Computed values

## zirconium silver boride Zr₂AgB₃ in P3̄m1
r²SCAN results
average volume per atom: 12.7 Å3/atom

## nickel platinum oxide Ni₂PtO₄ in Cmmm
r2SCAN+U results
average volume per atom: 10.9 Å3/atom

## Co-Ni-Pd-Cu compound Co₃Ni₂PdCu₄ in P4/mmm
r²SCAN results
average volume per atom: 11.4 Å3/atom

## yttrium titanium oxide YTiO₃ in Cc
r2SCAN+U results
average volume per atom: 12.8 Å3/atom
experimental value: YTiO3 (Pnma): volume = 11.55 Å³/atom (293 K, diffraction)

## Cu2PdSi in C2/c, no spin
r²SCAN results
average volume per atom: 12.7 Å3/atom

## PdCuC in P-3
r²SCAN results
average volume per atom: 12.0 Å3/atom

## FeSnSe₂O₆ in P1̄
r2SCAN+U+rVV10 results
average volume per atom: 14.3 Å3/atom

## Ga4O5 in P21
r²SCAN results
average volume per atom: 11.8 Å3/atom